Computed values

1. La5O12Ta2 in C2/m: r²SCAN V/N 15.6 A^3/atom
2. AlBF4 in I-42m, in the unit cell of GaBF4: DD-RSH-CAM calculated bandgap 6.83 eV
3. Y3NiGa3Si2 in P-62m: GGA-PBEsol heat of formation -0.76 eV per atom
4. ordered Sr0.5Ca0.5O in R-3m: GGA-PBEsol bulk modulus 103 GPa
5. In4AlAsP4 in R3m: GGA-PBEsol (remark: doubtful) lattice contribution to the c-axis thermal conductivity at room temperature 13.53 W/m·K
6. La2PtZn in Amm2: r²SCAN bulk resistivity at room temperature 72.1 μΩ·cm
7. Ca4Mg in I4/m: PET-OMAD-S (machine-learned potential) bulk modulus 20 GPa
8. Pb5SSe3Te in R3m: HSE calculated lowest direct band-gap energy E_dir 0.850 eV
9. AgBaGeSnZn in Imm2: HSE (remark: without LO-TO splitting) highest phonon wavenumber at q = 0 (without LO–TO splitting) 184 cm⁻¹
10. B11 AuTi: PET-OMat-S (machine-learned potential) (remark: without LO-TO splitting) highest phonon wavenumber at q = 0 (without LO–TO splitting) 277 cm⁻¹
11. Ta2Ag in P4/nmm, on the lattice of Ta2Pd: EAM (force field) lowest ω_opt(Γ) (< 0 if imaginary) 74.80 cm⁻¹
12. La4N2Se3 in C2/c: PET-OMAD-S (machine-learned potential) lowest ω_opt(Γ) (< 0 if imaginary) 51.65 cm⁻¹
13. C54 titanium digermanide, +2% isotropic strain within the (100) plane: PET-OMat-S (machine-learned potential) V/N 16.7 A^3/atom; vs experiment: unstrained TiGe2 (Fddd): volume = 15.97 Å³/atom (diffraction)
14. orthorhombic platinum silicide in Pnma, under biaxial strain of +3% in the (100) plane, other dimensions fixed: optB86b-vdW average DOS within approximately ±0.2 eV of the Fermi level 0.260 states/eV per atom
15. InPO4 (indium phosphate) in I41/amd: GGA-PBEsol static dielectric constant 9.7
16. ordered LaTe0.5S0.5 in R3m: r²SCAN (remark: doubtful: the average over energy may be far from the value at the Fermi level itself, and can even change the other way) average DOS within approximately ±0.2 eV of the Fermi level 0.185 states/eV per atom